Calculated properties

crystal, symmetry, case, functional, result, measured
sodium orthosilicate, No. 114, -, r2SCAN, mass density 2.78 g/cm³; decomposition energy ΔE_d (compound minus competing phases) 50 meV atom⁻¹; E_coh 4.49 eV atom⁻¹, Na4SiO4 (β (low temperature)): density 2.58 g/cm³
"Ga2O3, doped with 10^19.2 cm⁻³ Mg, grown at 1300 °C with anion share 1", -, -, HSE (33% exact exchange) with charged-cell correction, acceptor ionization energy E_A 1.25 eV, -
BaSn3, No. 221, -, PBE, E_form -0.39 eV atom⁻¹, BaSn3 (P63/mmc): formation enthalpy -194.6 kJ/mol
Ge primary knock-on atom in SiC strained by −2.5%, -, -, VASP (LDA), atomic displacement threshold energy (E_d) 30.4 eV; minimum incident electron energy to displace an atom 624 keV; activation barrier for pair recombination 0.886 eV; relaxation volume Ω_rel of the pair 11.9 Å^3, -
B-doped Re Σ7(21-30) GB, -, -, our DFT code (PBE), W_sep 5.38 J m-2; embrittling potency -1.16 eV per solute; segregation energy of the least strongly bound solute atom -1.49 eV; grain-boundary expansion e_GB 0.296 angstrom, -
BaSi2O5, Pmn21, face: (0 1 0), "PET-OMat, on slabs that it relaxed and DFT didn't", Wulff-averaged surface energy from slabs optimized solely with a machine-learned force field 0.75 J m-2; area fraction of the dominant facet family in the Wulff shape (slabs relaxed by MLIP only) 49 %; Wulff shape flatness (slabs relaxed with an MLIP only) 2.19; Wulff shape elongation (slabs relaxed with an MLIP only) 1.03; ECS sphericity from surface slabs optimised with an ML potential alone 0.81; Wulff-shape A_{010}/A_total (MLFF-only slab relaxation) 49 %, -
half-Heusler MnNiSb(110) surface, No. 216, -, "learned potential, on a structure that it relaxed and DFT didn't", "ΔE_C* (MLFF energy and relaxation, not DFT-relaxed) 2.96 eV; ΔE_O* (MLFF energy and relaxation, not DFT-relaxed) -0.15 eV; ΔΔE_ads(C − O) with both relaxation and energies from a machine-learning interatomic potential and no DFT relaxation 3.10 eV", -
B2 LuIr(110) surface, -, -, r2SCAN, γ_surf 1.82 J m-2, -
LiCl·H2O, No. 38, -, r2SCAN, average volume per atom 12.8 Å³ per atom, "LiH2ClO (Cmcm): volume 11.26 Å³/atom (173 K, diffraction)"
Ba3OTe(001) surface, No. 62, -, r2SCAN+rVV10, γ_surf 0.43 J m-2, -
Na2PbZnO4, No. 82, -, HSE06, calculated band gap 2.04 eV, -
příbramite (CuSbSe2), Pnma, "neutral Se vacancy, Se-rich", r2SCAN+rVV10, defect formation enthalpy ΔH_f 1.93 eV, -
ZrAlSb, No. 129, -, r2SCAN+rVV10, E_form -0.46 eV atom⁻¹, -
ThHfN2, R-3m, (10-14) surface, RPBE, RPBE adsorption energy of H -0.50 eV, -
Zn2SbI(0001) surface, No. 164, -, r2SCAN+D4, γ_surf 0.08 J m-2, -
CsNaBC3, No. 166, -, r2SCAN+rVV10, calculated band gap 0.00 eV, -
SrBe3O4, No. 190, -, HSE06, calculated direct gap E_g^dir 5.75 eV, -
H/Ge1Si1/F under 2.5% compressive strain at a hole concentration of 6×10¹² cm⁻², -, -, "Our DFT code (LDA, rigid bands)", Stark shift of E_g 19 meV, -
TlBeF5, No. 82, -, r2SCAN+rVV10, conduction-band effective mass 0.70 m_0, -
Ba5Pd2H3(010) surface, No. 12, -, r2SCAN, work function φ 2.22 eV, -
GaCl, C2/m, (001) surface, r2SCAN+rVV10, depth of the conduction band minimum below the vacuum level in semilocal DFT 4.10 eV; ionization potential (semilocal DFT) 4.83 eV, -
Li2MgO2, P-3m1, -, r2SCAN, average volume per atom 8.4 Å³ per atom, -
"Al2O3: α-Al2O3 with 4 N added and 2 O removed, in charge state −2, structure 94265b", -, -, r2SCAN, energy relative to the starting structure -2.68 eV, -
Th2AuGe3, No. 44, -, r2SCAN+rVV10, average volume per atom 22.6 Å³ per atom, -